{"formula": "Ba3Ti2SnO9", "sg": "Cmmm", "case": "-2.4% uniaxial strain along [100]", "xc": "DFT (PBE)", "total energy per atom referenced to zero strain [meV per atom]": 6.357, "uniaxial tensile stress (negative in compression) [GPa]": -6.355}
{"formula": "zinc-blende MgSe", "sg": "F-43m", "xc": "DFT (PBEsol)", "bulk modulus B_0 [GPa]": 48, "experimental value": "MgSe (Fm-3m): bulk modulus = 62.8 GPa (powder, energy-dispersive X-ray diffraction under pressure)"}
{"formula": "AlGaSb2", "sg": "#8", "case": "+3% uniaxial strain parallel to [010]", "xc": "DFT (PBE)", "mean atomic volume [Å³/atom]": 30.5}
{"formula": "GeN4SnZn2", "sg": "#7", "case": "(010) plane strained biaxially by -1.5%", "xc": "DFT (PBE)", "conduction-band effective mass [m0]": 0.10}
{"formula": "GeO4Ti", "sg": "#31", "case": "constrained to the SnGeO4 lattice", "xc": "PBE+U", "conduction-band effective mass [m0]": 0.40}
{"formula": "GaIn5N6", "sg": "#156", "xc": "DFT (PBE)", "theoretical bandgap energy [eV]": 0.00}
{"formula": "Bi2GaInO6", "sg": "#187", "xc": "DFT (PBEsol)", "conduction-band effective mass [m0]": 0.38}
{"formula": "BaO6SrTi2", "sg": "#160", "xc": "MACE-MPA-0+D3(BJ) (machine-learned potential)", "ΔH_f [eV per atom]": -3.35}
{"formula": "TaTi3Si4", "sg": "Pmm2", "case": "on the lattice of ZrTi3Si4", "xc": "DFT (PBEsol)", "theoretical bandgap energy [eV]": 0.00}
{"formula": "HgPb4Rh", "sg": "#97", "xc": "DFT (PBE)", "mean atomic volume [Å³/atom]": 26.1}
{"formula": "Au6KRbS4", "sg": "#8", "xc": "PBEsol+D3(BJ)", "remark": "doubtful: it includes the strain energy of another functional's geometry", "ΔH_f [eV per atom]": -0.18}
{"formula": "AsIMo", "sg": "#62", "case": "(001) plane strained biaxially by -0.5%", "xc": "optB88-vdW", "DOS within ~0.4 eV of E_F [states/eV per atom]": 0.591}
{"formula": "ζ′-Au5Sn", "case": "(0001) plane strained biaxially by -2.25%", "xc": "DFT (PBE)", "remark": "doubtful", "total energy per atom referenced to zero strain [meV per atom]": 10.50}
{"formula": "Ba2BiNbO6", "sg": "#25", "xc": "SevenNet-l3i5 (machine-learned potential)", "mean atomic volume [Å³/atom]": 18.4}
{"formula": "AlGaPSb", "sg": "#160", "xc": "B3LYP", "theoretical bandgap energy [eV]": 1.38}
{"formula": "Se3TeW2", "case": "two-dimensional (2D) nanosheet, in-plane ε_xx = ε_yy = +1.6%", "xc": "MACE-MPA-0 (machine-learned potential)", "total energy per atom referenced to zero strain [meV per atom]": 7.358, "average in-plane stress (tensile positive) [N/m]": 2.167}